{"compound": "pyrochlore yttrium dititanate", "experiment": "volume 11.70 Å³/atom (293 K, diffraction)", "method": "B3LYP", "volume [Å3/atom]": 11.9}
{"compound": "rock-salt hafnium nitride", "experiment": "volume 11.53 Å³/atom (diffraction)", "method": "PET-OMat (a learned potential that was trained on PBE), at its own relaxed structure and not DFT's", "volume [Å3/atom]": 11.7}
{"compound": "Nd3Ni13B2", "space_group": "P6/mmm", "experiment": "volume 13.14 Å³/atom (diffraction)", "method": "BEEF-vdW", "volume [Å3/atom]": 13.6}
{"compound": "Bi2SrO6", "space_group": "P-31m", "experiment": "volume 15.77 Å³/atom (diffraction)", "method": "optB88-vdW", "volume [Å3/atom]": 16.3}
{"compound": "VAlTe2O8", "space_group": "P2_1/c", "experiment": "volume 13.05 Å³/atom (298 K, diffraction)", "method": "r2SCAN meta-GGA", "volume [Å3/atom]": 13.1}
{"compound": "TlBiS2", "space_group": "R-3m", "experiment": "volume 26.59 Å³/atom (295 K, diffraction)", "method": "PBE0", "volume [Å3/atom]": 27.3}
{"compound": "olivine-type ZnTm2S4", "experiment": "volume 23.21 Å³/atom (diffraction)", "method": "MS2", "volume [Å3/atom]": 22.9}
{"compound": "lithium calcium aluminum fluoride", "space_group": "P-31c", "experiment": "volume 11.57 Å³/atom (diffraction)", "method": "AM05", "volume [Å3/atom]": 11.8}
{"compound": "bismuthinite (Bi2S3)", "space_group": "Pnma", "experiment": "volume 25.36 Å³/atom (diffraction)", "method": "B3LYP", "volume [Å3/atom]": 29.7}
{"compound": "kagome Fe3Sn2", "space_group": "R-3m", "method": "DFT (PBE)", "volume [Å3/atom]": 16.2}
{"compound": "SnGa4Se7", "space_group": "Pc", "experiment": "volume 26.25 Å³/atom (293 K, diffraction)", "method": "r2SCAN meta-GGA", "volume [Å3/atom]": 27.1}
{"compound": "alpha-Li2IrO3", "space_group": "C2/m", "method": "vdW-DF-cx", "volume [Å3/atom]": 9.1}
{"compound": "B20 PtAl", "space_group": "P213", "method": "RPBE", "volume [Å3/atom]": 15.1}
{"compound": "Sn3Sc5", "space_group": "P6_3/mcm", "experiment": "volume 22.85 Å³/atom (diffraction)", "method": "r²SCAN+D4", "volume [Å3/atom]": 23.2}
{"compound": "CsCl-type RuTi", "experiment": "volume 14.47 Å³/atom (diffraction)", "method": "vdW-DF-cx", "volume [Å3/atom]": 14.2}
{"compound": "Bi3(TeO6)(BO3)", "space_group": "P63", "experiment": "volume 13.97 Å³/atom (293 K, diffraction)", "method": "revPBE", "volume [Å3/atom]": 15.2}
{"compound": "hexagonal Mn5Si3", "space_group": "P63/mcm", "experiment": "volume 12.38 Å³/atom (diffraction)", "method": "DFT (PBEsol)", "volume [Å3/atom]": 11.1}
{"compound": "neodymium nitride", "space_group": "Fm-3m", "experiment": "volume 16.87 Å³/atom (diffraction)", "method": "PBE+D3", "volume [Å3/atom]": 16.9}
{"compound": "zinc tungstate", "space_group": "P2/c", "experiment": "volume 11.03 Å³/atom (diffraction)", "method": "BLYP", "volume [Å3/atom]": 11.8}
{"compound": "LiOH", "space_group": "P4/nmm", "experiment": "volume 9.08 Å³/atom (diffraction)", "method": "DFT (PBEsol)", "volume [Å3/atom]": 8.9}
{"compound": "LiFePO4", "space_group": "Pnma", "experiment": "volume 10.39 Å³/atom (293 K, diffraction)", "method": "r²SCAN+D4", "volume [Å3/atom]": 10.2}
{"compound": "Cu2La", "space_group": "P6/mmm", "experiment": "volume 20.76 Å³/atom (diffraction)", "method": "vdW-DF-cx", "volume [Å3/atom]": 20.0}
{"compound": "lithium nitrate", "space_group": "R-3c", "method": "PET-MAD (a learned potential that was trained on r²SCAN), at its own relaxed structure and not DFT's", "volume [Å3/atom]": 9.5}
{"compound": "Pd3P2S8", "space_group": "P-3m1", "experiment": "volume 22.54 Å³/atom (diffraction)", "method": "r²SCAN+D3", "volume [Å3/atom]": 22.8}
{"compound": "crocoite (lead chromate)", "experiment": "volume 14.62 Å³/atom (diffraction)", "method": "PBEsol, at 300 K with vibrations, on the crystal relaxed again in that", "volume [Å3/atom]": 14.8}
{"compound": "Pb3Bi2S6", "space_group": "Cmcm", "experiment": "volume 25.89 Å³/atom (diffraction)", "method": "DFT (PBEsol)", "volume [Å3/atom]": 25.3}
{"compound": "PbLi2GeS4", "space_group": "I-42m", "method": "r²SCANh", "volume [Å3/atom]": 20.8}
{"compound": "potassium hexafluoroyttrate", "space_group": "P2_1/c", "method": "B3LYP", "volume [Å3/atom]": 19.3}
{"compound": "hematite (iron(III) oxide)", "experiment": "volume 10.06 Å³/atom (diffraction)", "method": "BEEF-vdW", "volume [Å3/atom]": 10.3}
{"compound": "In3CuK2Se6", "space_group": "C2/c", "experiment": "volume 28.88 Å³/atom (293 K, diffraction)", "method": "rev-vdW-DF2", "volume [Å3/atom]": 29.4}
{"compound": "RbBa2P5O15", "space_group": "Pc", "experiment": "volume 14.94 Å³/atom (173 K, diffraction)", "method": "vdW-DF2", "volume [Å3/atom]": 15.9}
{"compound": "Mg2Si", "space_group": "Fm-3m", "experiment": "volume 21.22 Å³/atom (diffraction)", "method": "revPBE+D3", "volume [Å3/atom]": 20.2}